First-principles data

Within RPBE, BaPbHf2O6 (space group No. 25) (remark: doubtful: it includes the strain energy of another functional's geometry) is found to have a formation energy from the elements of -2.94 eV/atom.
Within MS2, AlPb2NbO6 (space group No. 25) is found to have a formation energy from the elements of -2.24 eV/atom.
When Au5Sn (R32) is measured, the volume is 17.88 Å³/atom (diffraction). Within DFT-LDA, Au5Sn (space group R32) is found to have a V/N of 17.6 A^3/atom.
Within GGA-PBE, Zr3Te2S (space group No. 155) ((0001) biaxial strain, ε = +1.6%) is found to have an energy difference ΔE with respect to the unstrained lattice of 4.627 meV atom⁻¹ and a ⟨σ∥⟩ (tension positive) of 2.264 GPa.